{"formula": "cubic HgIn2O4", "sg": "Fd-3m", "case": "wavelength: 520, thickness: 2000, diameter: 50, bias: 3, gap: HSE06, bands: semilocal, hole mobility: 20", "xc": "a photodiode's simulation (drift-diffusion from r2SCAN and HSE06, with an input set by hand)", "remark": "with an input set by hand", "photodiode bandwidth [GHz]": 9.29, "quantum efficiency at 520 nm [%]": 100, "bandwidth-efficiency product [GHz]": 9.29, "saturation current density [A/cm²]": 579.8}
{"formula": "Ti5B6", "sg": "Cmmm", "xc": "r2SCAN meta-GGA", "volume [Å³ per atom]": 10}
{"formula": "rhombohedral Ba2SrTeO6", "sg": "R-3", "xc": "r2SCANh, of the electrons alone, at long wavelengths", "birefringence": 0.011, "refractive index": 1.872}
{"formula": "enargite-type Cu3PS4", "experimental value": "volume 17.52 Å³/atom (diffraction)", "xc": "HSE06+D3", "volume [Å³ per atom]": 17}
{"formula": "trigonal Ti4Al2ON", "sg": "P-3m1", "xc": "r2SCAN meta-GGA", "volume [Å³ per atom]": 13}
{"formula": "orthorhombic Pr3In2Sn3", "sg": "Cmcm", "case": "(110) slab", "xc": "r2SCAN meta-GGA", "surface energy [J/m²]": 0.9}
{"formula": "Na2HgSiTe4", "sg": "I-4", "xc": "r2SCAN, static, by perturbation theory", "powder-averaged static d [pm/V]": 48.33, "largest static d for like polarisations [pm/V]": 66.03}
{"formula": "chalcopyrite CuAlS2", "sg": "I-42d", "xc": "PBEsol, with HSE06's band energies", "acoustic phonons' share of the holes' resistance, to the nearest 5% [%]": 5, "momentum relaxation time of holes [fs]": 42, "hole mobility along c, where the crystal is tetragonal, trigonal or hexagonal [cm²/(V s)]": 79, "hole mobility from full matrix elements, along the best axis [cm²/(V s)]": 79, "size of the Seebeck coefficient with 10¹⁸ holes per cm³, by that model [μV/K]": 480, "holes' density-of-states mass on HSE06's bands [mₑ]": 1.19}
{"formula": "rhombohedral CaMg3Bi3", "sg": "R3c", "xc": "r2SCAN meta-GGA", "calculated band gap [eV]": 0.0}
{"formula": "orthorhombic BeB2C2", "sg": "Pmmn", "case": "gap: HSE06, wavelength: 248, period: 100, width: 30, height: 200", "xc": "r2SCAN with the gap of HSE06, with independent particles", "film's refractive index n at 248 nm": 2.83, "film's extinction coefficient k at 248 nm": 1.71}
{"formula": "orthorhombic Ti3Sn7O20", "sg": "Cmmm", "case": "(100) slab", "xc": "r2SCAN+rVV10", "surface energy [J/m²]": 1.3}
{"formula": "Zr3Te", "sg": "I-4", "xc": "r2SCAN meta-GGA", "ratio of the second-greatest to the greatest of the three principal plasma energies": 1, "share of sunlight that a flat surface absorbs [%]": 43, "transmittance of daylight through a film 10 nm thick [%]": 22, "plasmonic quality −ε1/ε2 at 633 nm": 0.00, "reflectance at 633 nm [%]": 57, "contrast of the reflectance between polarisations at 633 nm [points]": 0}